Au5Sn [R32] by HSE => volume 18 Å³/atom; vs lab value: volume = 17.88 Å³/atom (diffraction)
rhombohedral Cd2HgSe5Zn2 [R3m] by Stillinger-Weber (force field) => volume 26 Å³/atom
trigonal AgAu2Ga2Y [P-3m1] by GGA-PBEsol => volume 18 Å³/atom
Pb2CrSbO6 [C2/m] by r²SCAN => volume 13 Å³/atom
rhombohedral Ag2Ga2Se3Te [R3m] by rVV10 => volume 28 Å³/atom
GeSi5C2 [Pmm2], +3.6% uniaxial strain along [100] by mBEEF => volume 15 Å³/atom
triclinic CsSe3Sn [P-1] by r²SCAN => volume 36 Å³/atom
orthorhombic PtSnTe4 [Imma] by GGA-PBEsol => volume 30 Å³/atom